According to PBEsol, brookite titania (-0.8% (010) biaxial strain) has a m_h* (harmonic average over directions) of 1.397 m_e, an elastic strain energy of 1.254 meV/atom and an average in-plane normal stress (+ tensile, − compressive) of -2.144 GPa. When unstrained TiO2 (anatase, I41/amd) is measured, the hole mass is 0.8 m_e (298 K).
According to optB88-vdW, hexagonal PbRh6Ge in P-6m2, No. 187 (remark: doubtful: it includes the strain energy of another functional's geometry) has a formation enthalpy of 0.0 eV atom⁻¹.
At the r2SCAN+D3(BJ) level, orthorhombic silicon diphosphide in Pbam, No. 55 shows a theoretical energy gap of 1.3 eV. In the lab, it shows an optical gap of 1.89 eV (300 K, optical absorption).
At the PBE level, monoclinic AlInSc2N4 in P2/m, No. 10 (uniaxial strain ε = +0.75% along [001]) shows an elastic strain energy of 0.620 meV/atom and a uniaxial stress (tension positive) of 2.491 GPa.
At the PBE level, galena (PbS) in Fm-3m shows an atomic volume of 27 A^3/atom. As measured, it has a volume of 26.15 Å³/atom (diffraction).
According to PBEsol, hexagonal zinc telluride in P6422, No. 181 (+2.25% (0001) biaxial strain) (remark: without LO-TO splitting) has a highest phonon wavenumber at q = 0 (without LO–TO splitting) of 197 1/cm. Experimentally, unstrained ZnTe (zinc blende, F-43m) has a highest zone-centre phonon of 177 cm⁻¹ (single crystal, 300 K, off-resonance Raman).
According to LAK, Hf2RuN3 in P-3m1 has an electronic density of states near the Fermi level (within about 0.4 eV) of 0.146 states/eV per atom.
At the MACE-MPA-0 (machine-learned potential) level, orthorhombic Hf2Mg3O7 in Cmc21, No. 36 (+4.5% (001) biaxial strain) shows an atomic volume of 12 A^3/atom.
According to GW (G₀W₀@PBE), cubic perovskite lead metastannate in Pm-3m, No. 221 (input space group Pmmm, No. 47) has a theoretical smallest direct gap of 3.313 eV. In the lab, PbSnO3 (Fd-3m) shows a band gap of 2.8 eV (powder, UV-vis diffuse reflectance).
At the r2SCANh level, monoclinic MnSe2O6 in P21/c, No. 14 shows a net magnetic moment μ of 0.3 μB/atom.
According to r2SCAN+rVV10, 2H-tungsten diselenide (+3.6% biaxial strain in (0001), no Poisson relaxation) has an elastic strain energy of 37.45 meV/atom and an average in-plane normal stress (+ tensile, − compressive) of 7.585 GPa.
At the PET-OMAD-S (machine-learned potential) level, Al2NP in P-4m2 shows a frequency of the lowest Γ-point optical mode (negative values denote imaginary frequencies) of 211.9 1/cm.
At the PBEsol level, trigonal ordered AlAs0.5P0.5 in P3m1, No. 156 (+3% (10-10) biaxial strain) (remark: without LO-TO splitting) shows a highest phonon wavenumber at q = 0 (without LO–TO splitting) of 397 1/cm.
According to mBJ, monoclinic Zn2Na2O3 in P21/c, No. 14 (-2.4% (100) biaxial strain) has a m_h* (harmonic average over directions) of 1.281 m_e.
According to PBEsol, tetragonal AgPO2 in P4mm, No. 99 (pressure: 1.5 GPa) has an atomic volume of 12 A^3/atom.
According to PET-MAD-S 1.6 (machine-learned potential), monoclinic SnGeSb4Te8 in Cm, No. 8 has an atomic volume of 34 A^3/atom.
According to r2SCAN, orthorhombic SnCuAg2 in Pmm2, No. 25 (uniaxial strain ε = +0.5% along [001]) has a maximum distance from Cu to its first-shell neighbors of 2.998 Å and a mean transverse strain ε_trans of -0.195 %.
According to PET-OMat-S+D3(BJ) (machine-learned potential), rhombohedral NbTaLi2O6 in R3, No. 146 (uniaxial strain ε = +0.8% along [0001]) has an elastic strain energy of 0.438 meV/atom and a uniaxial stress (tension positive) of 1.611 GPa.
At the PBEsol level, rhombohedral Sc3GaO6 in R3, No. 146 shows a static dielectric constant of 19.
According to PBE, rhombohedral ordered AlAs0.75Sb0.25 in R3m, No. 160 (remark: without LO-TO splitting) has a highest phonon wavenumber at q = 0 (without LO–TO splitting) of 366 1/cm.
At the PBEsol level, Ti3V2Si3 in P63/mcm shows an atomic volume of 14 A^3/atom.
At the PBE level, trigonal Cd2CaAs2 in P-3m1, No. 164 (-0.5% (0001) biaxial strain) (remark: doubtful: the gap is so narrow that the bands may be inverted) shows a m_h* (harmonic average over directions) of 0.059 m_e.
At the PET-OMAD-S (machine-learned potential) level, cubic In2MgLi in F-43m, No. 216 (pressure: 3 GPa) shows an atomic volume of 20 A^3/atom.
At the PBEsol level, tetragonal TeMoO6 in P4mm, No. 99 shows a m_e* of 0.34 m_e.